First-principles data

Pb4SSeTe2 (C2/m) by PET-OMat-S (machine-learned potential) (remark: without LO-TO splitting) → highest zone-center phonon frequency 150 cm⁻¹
NiPS3 (C2/m) by DFT-PBE → largest spin moment on one atom 1.105 μB [experiment: ordered moment = 1.05 μB (monoclinic layered honeycomb, for Ni, quoted from earlier experiment)]
Ti2Au3In3 (Amm2) by DFT-PBEsol → lattice constant a 4.723 Å, lattice constant b 6.112 Å, lattice constant c 10.14 Å, density 11.70 g/cm³, mean distance to the nearest neighbour 2.843 Å, shortest distance from In to its first shell of neighbours 2.872 Å
SiGe (P3m1), -0.5% [1-100] uniaxial strain by GFN1-xTB (tight binding) → lowest optical phonon at the zone centre (negative if imaginary) 50.15 cm⁻¹
GeSi5 (P-3m1) by DFT (LDA) (remark: without LO-TO splitting) → highest zone-center phonon frequency 507 cm⁻¹
Al4P3As (Amm2) by hybrid DFT (HSE06) → calculated smallest direct gap 2.192 eV
Pd2Ni2GeSi3 (Pm), (001)-plane biaxial strain: +0.5% by SevenNet-l3i5 (machine-learned potential) → energy relative to the unstrained cell 0.261 meV/atom, mean in-plane stress, positive in tension 0.613 GPa
1T-SnSSe, (0001)-plane biaxial strain: +1.5% by DFT (LDA) → volume 23 Å³ per atom
MgHf2O5 (Cmcm), at 5 GPa by BLYP → calculated smallest direct gap 5.162 eV
Pb2CGe (P-4m2) by DFT-PBE → density 8.021 g/cm³, mean distance to the nearest neighbour 2.489 Å, lattice constant a 4.059 Å, mean distance from the Pb site to its 2 nearest neighbours 2.403 Å
anti-CdI2-type Ta2C, (0001)-plane biaxial strain: -0.5% by DFT (LDA) → lowest optical phonon at the zone centre (negative if imaginary) 133.2 cm⁻¹
ScNbSi2 (Pmc2_1) by DFT-PBE → longest distance from Si to its first shell of neighbours 2.849 Å
Li2O (Pn-3m) by DFT-PBE → volume 12 Å³ per atom [experiment: Li2O (Fm-3m): volume = 8.23 Å³/atom (diffraction)]
SnSi4C5 (P3m1) by PET-OMAD-S (machine-learned potential) (remark: without LO-TO splitting) → highest zone-center phonon frequency 898 cm⁻¹
AuCuIn2 (P-3m1) by DFT-PBE → lowest optical phonon at the zone centre (negative if imaginary) 83.82 cm⁻¹
Hg2SeTe (R3m), +3% biaxial strain in the (10-10) plane by MACE-MPA-0+D3(BJ) (machine-learned potential) → volume 33 Å³ per atom
CdHgS2 (P-4m2) by BLYP → volume 28 Å³ per atom
ScGaInAlO6 (Cm) by PET-MAD-S 1.6 (machine-learned potential) → volume 12 Å³ per atom
Hf4Zr3Sn (Pmm2), -0.5% [010] uniaxial strain by MACE-MPA-0 (machine-learned potential) → volume 23 Å³ per atom
CaTi2Sn2 (P4/nmm) by DFT (LDA) (remark: doubtful) → net magnetic moment 0.1 μB per atom
Pb2Bi2Se5 (P-3m1) by GW (G₀W₀@PBE) → calculated band gap 0.6 eV
IrCu (Cmmm) by PET-OMat-S (machine-learned potential) (remark: without LO-TO splitting) → highest zone-center phonon frequency 231 cm⁻¹
Sc2Se2Te, sheet, biaxial in-plane strain ε = +1.5% by HSE03 → calculated band gap 1.3 eV
Ga2AlN3 (P3m1) by DFT-PBEsol (remark: without LO-TO splitting) → highest zone-center phonon frequency 746 cm⁻¹
InAuPdSn (F-43m) by DFT (LDA) → density of states within about 0.2 eV of the Fermi level 0.513 states/eV per atom, mean Fermi velocity 7.404 10⁵ m/s
CdO, sheet, biaxial in-plane strain ε = +2.4% by SevenNet-l3i5 (machine-learned potential) → highest zone-centre vibration of the computed cell 417.9 cm⁻¹, energy relative to the unstrained cell 10.72 meV/atom, mean in-plane stress, positive in tension 1.215 N/m
RuO2 (P4_2/mnm), +1% [001] uniaxial strain by DFT (r2SCAN) → calculated band gap 0.0 eV [experiment: unstrained RuO2 (rutile, P42/mnm): band gap = 0 eV (metallic, no gap)]
AuNiB (Pmn2_1), fixed PdNiB cell by DFT-PBE → density of states within about 0.2 eV of the Fermi level 0.226 states/eV per atom
InGaAlSb3 (P3m1) by PET-OMat-S (machine-learned potential) → volume 32 Å³ per atom
4H-SiC (P63mc), started as P63mc (form 2) by rev-vdW-DF2 → formation energy -0.3 eV per atom [experiment: formation enthalpy = -66.6 kJ/mol (4H)]
BaSrPb2O6 (Cmmm) by hybrid DFT (HSE06) → calculated smallest direct gap 0.660 eV
Zr2AlN MAX phase, (0001)-plane biaxial strain: +0.8% by PET-MAD-S 1.6 (machine-learned potential) → energy relative to the unstrained cell 1.871 meV/atom, mean in-plane stress, positive in tension 2.243 GPa